First-principles data

Crystal & Space group & System & measured & Method & Computed band-gap energy [eV] \\
\hline
InGaN2 & I-42d & +0.5% biaxial strain in the (001) plane & In0.5Ga0.5N (alloy, wurtzite, P63mc): band gap = 1.75 eV (film, 295 K, optical absorption) & r²SCAN0 & 2.33 \\
Rb$_{3}$TaTe$_{2}$Po$_{2}$ & Fmm2, No. 42 & - & - & HSE06 & 1.92 \\
TaTi$_{3}$Si$_{2}$Ge$_{2}$ & Pmmm, No. 47 & - & - & HSEsol & 0.00 \\
Ca2AgCd & Fm-3m & - & - & PBEsol & 0.00 \\
Zn$_{2}$HgTe$_{3}$ & I2$_{1}$2$_{1}$2$_{1}$, No. 24 & - & - & HSE06 & 0.39 \\
NbVB$_{8}$ & C2/m, No. 12 & at 6 GPa & - & HISS & 0.00 \\
CaCdOS & P6$_{3}$mc, No. 186 & - & - & DD-RSH-CAM & 3.61 \\
CsPbO6I & P312 & - & - & HSE06 & 3.07 \\